HSE run on Sc4ZrRh5 (P4/mmm), (110) face, 4.5 Å thick layer finished: calculated E_gap = 0.0 eV
r²SCAN run on La6GaSb2, thin film exposing the (10-10) face, thickness: approx. 15 Å, indexing: ordered cell finished: calculated E_gap = 0.0 eV
HSE12s run on Cu8Ge (I4/mmm) finished: calculated E_gap = 0.0 eV
r2SCAN+D3(BJ)-ATM run on MgPd3Au3 (P63/m), (10-10) face, 12.8 Å thick layer finished: calculated E_gap = 0.0 eV
HISS run on TiTa4Mo5 (P4/mmm), (110) face, 9.0 Å thick layer finished: calculated E_gap = 0.0 eV
HSE run on Zr8Bi (I4/mmm), (001) surface, 4.2 Å film finished: calculated E_gap = 0.0 eV
MS0 run on Ge2Si7C (Cm) finished: calculated E_gap = 0.0 eV
HSE run on Cr8Ru (I4/mmm), (110) surface, 18.1 Å film finished: calculated E_gap = 0.0 eV
r2SCAN+SOC run on Ga3Al2P4Sb (Cm) finished: calculated E_gap = 1.1 eV
HSE run on La2CoNiO6 (R-3) finished: calculated E_gap = 1.2 eV
HISS run on Ruddlesden-Popper strontium orthotitanate, (100) face, 5.8 Å thick layer finished: calculated E_gap = 3.9 eV [observed: bulk Sr2TiO4 (I4/mmm): band gap 3.52 eV (powder, 295 K, diffuse reflectance)]
HSE run on Sn5Se4 (P21/c), (010) surface, 5.7 Å film finished: calculated E_gap = 0.0 eV
PBEsol+D3(BJ) run on In2Al (C2/c), (001) surface, 6.7 Å film finished: calculated E_gap = 0.0 eV
HSE run on Ba8La (I4/mmm), (100) face, 12.6 Å thick layer finished: calculated E_gap = 0.0 eV
rev-vdW-DF2 run on TaO2I (Cmcm) finished: calculated E_gap = 0.7 eV
r2SCAN+D3(BJ) run on H2V2O5 (C2/m), (100) face, 17.9 Å thick layer finished: calculated E_gap = 0.0 eV [observed: H2V2O5 (C2/m): optical gap 1.2 eV (nanostructure, absorption onset from reflectance)]
r²SCAN run on RaI4 (P-1), (100) face, 5.8 Å thick layer finished: calculated E_gap = 2.2 eV
HISS run on Rb3RhH6 (Fm-3m), (110) face, 12.2 Å thick layer finished: calculated E_gap = 3.8 eV
SOGGA run on WRh3 (I4/mmm), (100) face, 9.5 Å thick layer finished: calculated E_gap = 0.0 eV
HISS run on MnFe2Ni (R-3m), (11-20) face, 6.1 Å thick layer finished: calculated E_gap = 0.0 eV
HSE run on Ti5ZnSb2 (I4/mcm), (101) face, 6.9 Å thick layer finished: calculated E_gap = 0.0 eV
r2SCAN-L run on Si2CGe (C2/m) finished: calculated E_gap = 0.0 eV
GW (G₀W₀@PBE) run on LiF2H (R-3m) finished: calculated E_gap = 12.4 eV
mTASK run on CsHg2TlSe4 (I222) finished: calculated E_gap = 2.4 eV